* Sn3S2Se in Fmmm: PBE volume 26.3 Å³/atom
* Ta3WN4 in Imm2: PBEsol volume 10.5 Å³/atom
* ordered Cd0.2Zn0.8Se in R3m: PBE volume 24.6 Å³/atom
* BaCd2Sb2 in P-3m1: PET-MAD-S 1.6 (machine-learned potential) volume 32.7 Å³/atom
* Cu5PdP2As2 in Fmm2: PBEsol volume 16.1 Å³/atom
* B20 cobalt monogermanide: PBE volume 12.5 Å³/atom
* ordered LiZn0.5Cd0.5As in P-4m2: PBE+D3(BJ)+U volume 18.2 Å³/atom
* cubic NiP2 in Pa-3: MACE-MPA-0 (machine-learned potential) volume 13.6 Å³/atom [measured: NiP2 (C2/c): volume = 14.50 Å³/atom (diffraction)]